Calculated properties

HSEsol predicts that cubic MgScAg2 (space group Fm-3m) has a calculated bandgap of 0.00 eV.

evGW0@r2SCAN predicts that cubic Cs2SrZnBr6 (space group Fm-3m) has a calculated bandgap of 5.72 eV.

r2SCAN meta-GGA gives rhombohedral ScGaCO (space group R-3m) a calculated bandgap of 0.82 eV.

GFN1-xTB (tight binding) predicts that monoclinic TaNbPt2S6Se2 (space group Cm) (remark: doubtful: it relaxed to a cell whose proportions differ from the given one's by over 8%) has a calculated bandgap of 0.00 eV.

HISS gives monoclinic Ba2AgAuSb2 (space group Pc) a calculated bandgap of 0.53 eV.

DD-r2SCANH predicts that monoclinic TiGeO4 (space group C2/m) has a calculated bandgap of 5.23 eV.

r2SCAN meta-GGA gives rhombohedral Ca2BN2Br (space group R-3m) (in the unit cell of Ca2BN2Cl) a calculated bandgap of 3.58 eV.

r2SCAN meta-GGA predicts that TiMoTe4 (space group Pmmn) (on the lattice of ZrMoTe4) has a calculated bandgap of 0.00 eV.

DFT-LDA predicts that gamma-P3N5 (space group Imm2) (pressure: 8 GPa) has a calculated bandgap of 2.68 eV. In experiments on P3N5 (amorphous), the optical gap is 5.1 eV (film, approximate value).

HISS gives orthorhombic TaW3Mo4 (space group Pmmm) (in the unit cell of TaV3Mo4) a calculated bandgap of 0.00 eV.

HISS gives rhombohedral GaIn6Sb2As5 (space group R3m) a calculated bandgap of 0.00 eV.

GW (G0W0@HSE06) gives VInF3 (space group Pm-3m) (-1% biaxial strain in the (111) plane) a calculated bandgap of 3.07 eV.

DFT-LDA predicts that HfRu2B2 (space group I4/mmm) (at 12 GPa) has a calculated bandgap of 0.00 eV.

WC predicts that half-Heusler TaRhSn has a calculated bandgap of 1.07 eV.

r2SCAN meta-GGA predicts that ilmenite-type CaSnO3 ((0001) in-plane biaxial strain of +2%, no out-of-plane cell relaxation) has a calculated bandgap of 3.43 eV. In the lab, unstrained CaSnO3 (R-3) shows a band gap of 4.4 eV (powder, optical absorption).

rMS-RPBEl predicts that cubic HfAuCuZn (space group F-43m) has a calculated bandgap of 0.00 eV.

HSEsol gives orthorhombic CaZr2TeO8 (space group Cmmm) a calculated bandgap of 4.13 eV.

HSE06 hybrid DFT gives monoclinic ScInAl2N4 (space group C2/m) ((001) in-plane biaxial strain of +2%, no out-of-plane cell relaxation) a calculated bandgap of 3.11 eV.

HISS+SOC predicts that rhombohedral CdGa4P4Se (space group R3m) (under +5.4% shear between [1-100] and [11-20]) has a calculated bandgap of 2.10 eV.

r2SCAN+D3(BJ) gives CdHg3O4 (space group Pm) (remark: doubtful) a calculated bandgap of 0.73 eV.

HSE06 hybrid DFT predicts that SnGe4Si7 (space group P3m1) has a calculated bandgap of 0.28 eV.

HSE06 hybrid DFT predicts that tetragonal CaS2 (space group I4/mcm) (in the unit cell of SrS2) has a calculated bandgap of 2.20 eV.

BEEF-vdW predicts that KNaPb2Br6 (space group R3) (+0.8% uniaxial strain along [1-100]) has a calculated bandgap of 2.95 eV.

HSE06 hybrid DFT gives hexagonal Ti2Si3 (space group P6_3/mmc) a calculated bandgap of 0.00 eV.